DFT results

Calculations on HgAl2O4 (P-42m) with PBEsol (remark: without LO-TO splitting) yield a highest-frequency Γ mode without LO–TO splitting of 739 1/cm.
Calculations on Pd2AuIn4 (#12) with SevenNet-l3i5 (machine-learned potential) (remark: without LO-TO splitting) yield a highest-frequency Γ mode without LO–TO splitting of 154 1/cm.
Calculations on Sr4Li3Sn (#25) with PET-OMat-S (machine-learned potential) (remark: without LO-TO splitting) yield a highest-frequency Γ mode without LO–TO splitting of 286 1/cm.
With PET-OMAD-S (machine-learned potential), we obtain for YScCSe (#186) (remark: without LO-TO splitting) a highest-frequency Γ mode without LO–TO splitting of 541 1/cm.
With r2SCAN, we obtain for LiNbRhTl (F-43m) (remark: without LO-TO splitting) a highest-frequency Γ mode without LO–TO splitting of 391 1/cm.
As measured, CS2 (Cmce) at ambient pressure has a highest zone-centre phonon of 1530 cm⁻¹ (ATR infrared). With rVV10, we obtain for CS2 (#136) (P = 3 GPa) (remark: without LO-TO splitting) a highest-frequency Γ mode without LO–TO splitting of 1482 1/cm.
Calculations on KGeP (#186) with PET-MAD-S 1.6 (machine-learned potential) (remark: without LO-TO splitting) yield a highest-frequency Γ mode without LO–TO splitting of 346 1/cm.
Calculations on Nb6FeSb2 (#189) with HISS (remark: without LO-TO splitting) yield a highest-frequency Γ mode without LO–TO splitting of 267 1/cm.
With PET-OMat-S (machine-learned potential), we obtain for La3Cu4In4 (#217) (remark: without LO-TO splitting) a highest-frequency Γ mode without LO–TO splitting of 251 1/cm.
With PBEsol, we obtain for Sr2Lu2O5 (#123) (remark: without LO-TO splitting) a highest-frequency Γ mode without LO–TO splitting of 741 1/cm.
Calculations on KAlSe2 (#140) with r2SCAN (remark: without LO-TO splitting) yield a highest-frequency Γ mode without LO–TO splitting of 409 1/cm.
Calculations on Mg2Co3Ga (R-3m) with PBEsol (remark: without LO-TO splitting) yield a highest-frequency Γ mode without LO–TO splitting of 345 1/cm.
With PBEsol, we obtain for Fe3Pd (#59) (remark: without LO-TO splitting) a highest-frequency Γ mode without LO–TO splitting of 272 1/cm.
Calculations on ZrTaV2O6 (#146) with MACE-MPA-0 (machine-learned potential) (remark: without LO-TO splitting) yield a highest-frequency Γ mode without LO–TO splitting of 558 1/cm.
Calculations on SrZnSi2O6 (R-3) with MACE-MPA-0 (machine-learned potential) (remark: without LO-TO splitting) yield a highest-frequency Γ mode without LO–TO splitting of 720 1/cm.
With SevenNet-0 (machine-learned potential), we obtain for alpha-Mn2O3 (#206) (remark: without LO-TO splitting) a highest-frequency Γ mode without LO–TO splitting of 490 1/cm.